formula & space group & case & measured & functional & remark & result \\
\hline
rhombohedral Ge4 S1 Sn1 Te4(11-20) & R3m & thickness t = 6.3 Å & - & PET-OMat-S (machine-learned potential) & - & specific surface energy 0.35 J/m^2 \\
monoclinic In4 S1 Se3 & C2/m & 2D form, 1 ML & - & r2SCAN+D3(BJ) & doubtful & hole effective mass (harmonic mean over directions) 4.039 m_e \\
trigonal Co2 Ir1 & P-3m1 & nickel substitutional on iridium (Ni_Ir), biaxial ε_∥ = -0.8% on (0001), 12.5% Ni & - & PBEsol & - & N(E) within ~0.4 eV of E_F 1.081 states/eV per atom; spin polarisation near the Fermi level -22.50 %; net magnetic moment of the simulation cell (spin only) 26.87 μ_B; largest on-site spin moment 1.674 μ_B \\
triclinic Al1 In3 O10 P2 & P1 & - & - & r2SCAN & doubtful & average electron effective mass 1.08 m_e \\
hexagonal caesium magnesium chloride & P63/mmc & sulfur substitutional on chlorine (S_Cl), 1 of 18 replaced & undoped CsMgCl3 (P63/mmc): band gap = 8.5 eV & PBE & - & computed widest DOS gap near the Fermi level E_F 3.734 eV; computed HOMO-LUMO gap 0.776 eV \\
Fe4Co & C2/m & - & - & PET-OMat-S (machine-learned potential) & - & ΔH_f 0.09 eV atom⁻¹ \\
orthorhombic Ge1 Hf2 O8 Sn1 & Immm & - & - & LDA & - & average electron effective mass 0.36 m_e \\
tetragonal Ge1 Sn1 Te2(1 1 0) & P4/mmm & thickness t = 9.2 Å & - & HSE06 & doubtful: the step to a band edge, which was taken from another method's bands, may not hold here & valence band maximum below the vacuum level 4.18 eV \\
nickel disilicide & - & slab model of the (111) surface, thickness ≈ 9 Å & - & PBEsol & - & WF 4.54 eV \\
AuCu3-type lanthanum tristannide & - & yttrium substitutional on lanthanum (Y_La), 1 of 8 replaced & - & PBE & - & N(E) within ~0.4 eV of E_F 0.554 states/eV per atom \\
beta-mercury(II) sulfide & F-43m & - & formation enthalpy = -53.6 kJ/mol, or -0.278 eV/atom (metacinnabar, 298 K) & PBEsol & doubtful & ΔH_f -0.18 eV atom⁻¹ \\
hexagonal Re1 S1 Te1 & P63mc & - & - & PBE & doubtful: it includes the strain energy of another functional's geometry & ΔH_f 0.03 eV atom⁻¹ \\
monoclinic Bi2 Sb2 Se5 Te1 & Pm & - & - & PET-OMAD-S+D3(BJ) (machine-learned potential) & - & ΔH_f -0.30 eV atom⁻¹ \\
InGa5Se6 & Cm & - & - & r2SCAN+D3(BJ) & - & computed direct band gap 1.265 eV \\
orthorhombic zinc monoarsenide(0 0 1) & Pbca & thickness t = 11.5 Å & - & rev-vdW-DF2 & - & valence band maximum below the vacuum level 4.87 eV \\
monoclinic S4 Sn1 Zr1 & P2/m & - & - & optB86b-vdW & doubtful: it includes the strain energy of another functional's geometry & ΔH_f -1.07 eV atom⁻¹ \\
barium dichloride & - & slab model of the (110) surface, ~10 Å thick, outermost Ba replaced by Ca & - & HSE06@PBE & - & computed direct band gap 5.650 eV \\
Cd2Hg2ZnTe5 & R3m & (11-20) surface, 9.3 Å film & - & PBE & - & specific surface energy 0.14 J/m^2 \\
Fe3CoPtNi & Amm2 & - & - & EAM (force field) & without LO-TO splitting & ω_max(Γ) 284 cm⁻¹ \\
fergusonite yttrium orthoniobate(0 1 0) & - & thickness t = 5.5 Å & - & PBE & - & specific surface energy 0.99 J/m^2 \\
rhombohedral Al2 Ga1 In1 O6 & R3 & - & - & PBE+D3(BJ) & doubtful & hole effective mass (harmonic mean over directions) 1.713 m_e \\
diamond cubic Si & Fd-3m & C substituting for Si, 1 in 32 & undoped Si (Fd-3m): band gap = 1.09 eV (300 K, thermal gap) & HSE06@PBE & - & computed widest DOS gap near the Fermi level E_F 1.093 eV; computed HOMO-LUMO gap 1.093 eV \\
BiSbSe2Te & R3m & sheet, 1 layer & bulk BiSbSe2Te (tetradymite solid solution, R-3m): band gap = 0.3 eV (77 K, scanning tunneling spectroscopy) & PBE & - & computed direct band gap 1.228 eV \\
monoclinic molybdenum(IV) telluride & P21/m & - & formation enthalpy = -84 kJ/mol (powder, 298.15 K, quoted from O'Hare and Hope) & LDA & doubtful: it includes the strain energy of another functional's geometry & ΔH_f -0.28 eV atom⁻¹ \\
cubic Hg4 Se1 Te3 & P-43m & - & - & PET-OMat-S+D3(BJ) (machine-learned potential) & - & B_0 39 GPa \\
monoclinic Cd2 Pb1 Se1 Te2 & Cm & neutral cadmium vacancy (V_Cd) (site 4 of 4), 36-atom supercell, referenced to the pure elements & - & PBEsol & - & E_form 1.90 eV \\
tetragonal O6 Sr2 Ti1 Zr1(1 0 0) & I4/m & thickness t = 5.6 Å & - & MACE-MPA-0 (machine-learned potential) & - & specific surface energy 0.76 J/m^2 \\
orthorhombic Pd1 S1 Se1 & Pca21 & - & - & PBEsol & - & length of lattice vector a 5.720 Å; cell length b 5.629 Å; lattice parameter c 7.373 Å; crystal density 6.083 g/cm3; mean NN distance 2.278 Å; minimum distance between any two atoms 2.252 Å \\
trigonal Mo1 N2 Ti1 & P-3m1 & oxygen substitutional on nitrogen (O_N), 1 of 18 replaced & - & WC & doubtful: it includes the strain energy of another functional's geometry & substitutional energy -1.64 eV \\
trigonal C4 Ge4 Si5 Sn3 & P3m1 & neutral carbon vacancy (V_C) (site 1 of 4), 48-atom supercell, referenced to the pure elements & - & r2SCAN & - & E_form 0.54 eV \\
rhombohedral Pb3 S1 Se4 Sn2 & R3m & - & - & PBEsol & - & atomic volume 27.0 A^3/atom \\
trigonal Al1 As1 Ga2 P2(11-20) & P3m1 & thickness t = 5.9 Å & - & rSCAN & - & computed direct band gap 0.773 eV \\